DFT results

Formula, Symmetry, System, Theory, Result, experiment
NdTe2, P4/nmm, -, rev-vdW-DF2, volume 30 Å³/atom, volume = 29.30 Å³/atom (diffraction)
orthorhombic lithium indium sulfide, -, on the r2SCAN structure, G0W0@PBE, calculated band gap 3.6 eV, band gap = 3.56 eV (298 K)
calcium iodide (CaI2), P-3m1, -, vdW-DF2, formation energy -1.7 eV/atom, formation enthalpy = -535 kJ/mol (298 K)
rock salt lead(II) telluride, Fm-3m, on the r2SCAN+rVV10 structure, QSGW with the vertex, calculated least direct gap 1.21 eV, "smallest direct gap = 0.32 eV (rocksalt, 300 K, direct)"
frankdicksonite (barium fluoride), -, -, BLYP, static dielectric constant 9, static permittivity = 7.32
trigonal cesium antimony chloride, P321, -, r2SCAN+rVV10, cohesive energy 3.13 eV per atom, -
wurtz-stannite copper zinc silicon sulfide, -, -, r2SCAN+D3, lattice constant a 7.267 Å; lattice constant b 6.371 Å; lattice constant c 6.086 Å, "a = 7.437, b = 6.4, c = 6.139 Å (296 K, diffraction, on the paper's own axes)"
alpha-calcium fluoride, -, -, r2SCAN+rVV10, elastic constant C33 176 GPa; elastic constant C44 36.6 GPa; elastic constant C66 36.6 GPa, "C44 = 33.7 GPa (cubic, single crystal), C66 = 33.8 GPa (fluorite, single crystal)"